{"compound": "hcp Ag", "lab value": "volume = 17.81 Å³/atom (diffraction)", "method": "SCC-DFTB (tight binding)", "atomic volume [Å³/atom]": 19}
{"compound": "Cd2AsF", "space_group": "R-3m", "system": "at 10 GPa", "method": "PBEsol", "atomic volume [Å³/atom]": 16}
{"compound": "Lu3GaN4", "space_group": "Pm-3m", "method": "MACE-MPA-0 (machine-learned potential)", "atomic volume [Å³/atom]": 13}
{"compound": "Hf2Ti2C3N", "space_group": "R3m", "method": "PBEsol", "atomic volume [Å³/atom]": 11}
{"compound": "Y2TiCoO6", "space_group": "Fm-3m", "method": "PBEsol", "atomic volume [Å³/atom]": 11}
{"compound": "GeIn2S2Te2", "space_group": "I-4m2", "method": "MACE-MPA-0 (machine-learned potential)", "atomic volume [Å³/atom]": 27}
{"compound": "Sn2HfS6", "space_group": "P-3m1", "system": "-1% biaxial strain in the (0001) plane", "method": "r2SCAN+D3(BJ)", "atomic volume [Å³/atom]": 22}
{"compound": "SnSiGe2", "space_group": "R3m", "system": "+3% biaxial strain in the (0001) plane", "method": "GFN1-xTB (tight binding)", "atomic volume [Å³/atom]": 26}